First-principles data

Formula, Space group, Case, Functional, Remark, Result, experiment
AsGa4Sb3, P6_3mc, -, HSE06 hybrid DFT, -, computed least direct gap 0.73 eV; computed band gap with spin-orbit coupling 0.51 eV, "GaAs0.25Sb0.75 (alloy, F-43m): band gap 0.68 eV (polycrystal, 300 K, optical)"
Ga2Hf6Ir, I4/mcm, -, r2SCAN meta-GGA, -, volume 19.5 Å³/atom, -
DyP2Se6Tl, P2_1, -, HSE06 hybrid DFT, 4f levels left out, computed least direct gap 2.33 eV; computed band gap with spin-orbit coupling 2.04 eV, "band gap 2.03 eV (powder, diffuse reflectance)"
Y16AlSi11, P-4, dilute Al solute, r2SCAN meta-GGA, -, heat of solution of the dopant 0.19 eV; heat of solution of the dopant at saturation 0.91 eV; change of volume by one atom of the dopant 5.3 Å³, -
Cl38FHK8PbSn7Sr8, P1, V(Sn) (q = 0), r2SCAN meta-GGA, -, change of the net moment by a vacancy 0.00 μB, -
sodium hexahydroxostannate, R-3, -, r2SCAN meta-GGA, -, volume 9.5 Å³/atom, -
Ca5Sn2, Cccm, -, r2SCAN meta-GGA, -, net magnetic moment 0.00 μB/atom, -
(1 0 -3)-oriented AlLiSb2Se2Sr3 surface, P2_1/c, -, r2SCAN+rVV10, -, surface energy 0.52 J/m2, -
(0 1 0)-oriented MoO7Si2 surface, P2/c, -, r2SCAN+U+rVV10, -, surface energy 0.29 J/m2, -
(0 1 0)-oriented Cu13O7 surface, C2/m, -, r2SCAN+U+rVV10, -, surface energy 1.00 J/m2, -
ZnBeTe2, R3m, -, r2SCAN+rVV10, -, volume 25.3 Å³/atom, -
BaCaH4, P21/c, (001) surface, r2SCAN meta-GGA, -, surface energy 0.46 J/m2, -
Al3Hf9Li3Ni3Pd5PtSn6, Cm, -, r2SCAN meta-GGA, -, bulk modulus 134 GPa, -
Cd4Te3Se, I-42m, pair: Se Te, a learned potential, -, "cost of the cheapest exchange of two atoms by a learned potential, in cells that it relaxed and DFT didn't 0.00 eV; height of the lowest other order in the smallest cells, or in any if it lies clearly below the crystal, by a learned potential, in cells that it relaxed and DFT didn't 1 meV per atom", -
N27NbV26, P-6m2, -, r2SCAN meta-GGA, -, formation energy -1.35 eV/atom, -
Sb7Te, P3m1, (10-11) surface, r2SCAN+rVV10, -, surface energy 0.30 J/m2, -